orthorhombic HfZr$_3$O$_8$ (space group Pmm2), under uniaxial strain of -0.8% in the [010] direction
functional: GGA-PBEsol
volume: 11.0 Å³/atom

HfZr2VN4 (space group Pmm2)
functional: SevenNet-l3i5 (machine-learned potential)
volume: 11.4 Å³/atom

trigonal ScAl$_3$B$_2$N$_6$ (space group P3m1)
functional: LAK
remark: doubtful: the result may have an error that comes from the set-up or the analysis
mean electron effective mass: 1.74 m_e

NbMoCSi (space group P3m1)
functional: rSCAN
density of states within about 0.2 eV of the Fermi level: 0.687 states/eV per atom
mean Fermi velocity: 2.701 10⁵ m/s

W2Se3Te, sheet, +3.2% biaxial strain in its plane
functional: RPBE
calculated band gap: 1.09 eV

trigonal Cu$_2$GaScO$_4$ (space group P-3m1), in the unit cell of Cu$_2$GaAlO$_4$
functional: GGA-PBEsol
lowest optical phonon at the zone centre (negative if imaginary): 21.37 cm⁻¹
mean electronic relative permittivity: 6.544
long-wavelength refractive index (mean over directions): 2.558

rhombohedral LiBiPb$_2$O$_6$ (space group R3), (0001) biaxial strain, ε = -0.5%
functional: GGA-PBEsol
lattice constant a: 5.732 Å
lattice constant c: 14.64 Å
density: 8.684 g/cm³
mean distance to the nearest neighbour: 2.172 Å
shortest distance from O to its first shell of neighbours: 2.139 Å
longest distance from O to its first shell of neighbours: 2.365 Å

AuYS2 (space group P3m1)
functional: GGA-PBE
remark: doubtful: the gap is so narrow that the bands may be crossed or inverted
calculated smallest direct gap: 0.036 eV

tetragonal Au$_4$VO$_4$ (space group I-42m)
functional: GGA-PBEsol
formation energy: -0.74 eV/atom

CdNi2O4 (space group I41/amd)
functional: BLYP
remark: doubtful: it includes the strain energy of another functional's geometry
energy relative to the Fd-3m structure: -0.49 meV/atom

rhombohedral In$_4$Ga$_3$P$_2$As$_5$ (space group R3m), (0001) biaxial strain, ε = +1.2%
functional: GGA-PBE
strain normal to the (0001) plane: -0.612 %

monoclinic Ti$_3$NbB$_4$ (space group Pm), (010) biaxial strain, ε = -2.4%
functional: MACE-MPA-0 (machine-learned potential)
energy relative to the unstrained cell: 18.93 meV/atom
mean in-plane stress, positive in tension: -12.13 GPa

hcp Zn, +2% uniaxial deformation along [0001], cell otherwise fixed
functional: GGA-PBEsol
mean distance to the nearest neighbour: 2.609 Å
shortest distance from Zn to its first shell of neighbours: 2.609 Å
longest distance from Zn to its first shell of neighbours: 2.873 Å

trigonal Cd$_2$HgSe$_3$ (space group P3m1)
functional: B3LYP
calculated smallest direct gap: 0.988 eV

Ba2InTaO6 (space group Fm-3m)
functional: LAK
volume: 14.7 Å³/atom

rhombohedral LaYGa$_2$O$_6$ (space group R32), 10 GPa
functional: GGA-PBE
hole mass (harmonic mean over directions): 1.614 m_e

rhombohedral CdCl$_2$ (space group R-3m)
functional: PBE+D3(BJ)
calculated smallest direct gap: 3.671 eV
measured: band gap 6.4 eV (single crystal, near-normal-incidence reflectance)

orthorhombic AlPSe$_4$ (space group I222), in the unit cell of AlPS$_4$
functional: GGA-PBEsol
calculated smallest direct gap: 1.173 eV

chalcopyrite ZnGeAs$_2$, (001) biaxial strain, ε = +3%
functional: r²SCAN
calculated band gap: 0.24 eV
measured: unstrained ZnGeAs2 (chalcopyrite, I-42d): band gap 1.15 eV (at Γ)

cubic TaW$_2$Mo (space group F-43m)
functional: PET-OMat-S (machine-learned potential)
lowest optical phonon at the zone centre (negative if imaginary): 165.5 cm⁻¹

monoclinic TaTiO$_4$ (space group P2$_1$/c)
functional: GGA-PBE
volume: 10.6 Å³/atom

orthorhombic Mo$_3$SnS$_8$ (space group Imm2), +2.25% biaxial (010) strain at constant perpendicular cell length
functional: PBE+D3(BJ)
density of states within about 0.4 eV of the Fermi level: 0.223 states/eV per atom
energy relative to the unstrained cell: 12.66 meV/atom
mean in-plane stress, positive in tension: 4.630 GPa

MnBiGaTe$_4$, two-dimensional structure
functional: GGA-PBE
mean distance to the nearest neighbour: 2.869 Å
height between the outermost atoms: 10.73 Å
lattice constant a: 4.165 Å
mean distance from the Ga site to its 6 nearest neighbours: 3.003 Å

cubic Co$_3$Fe (space group Pm-3m)
functional: GGA-PBEsol
elastic constant C44: 148.7 GPa
largest spin moment on one atom: 2.484 μB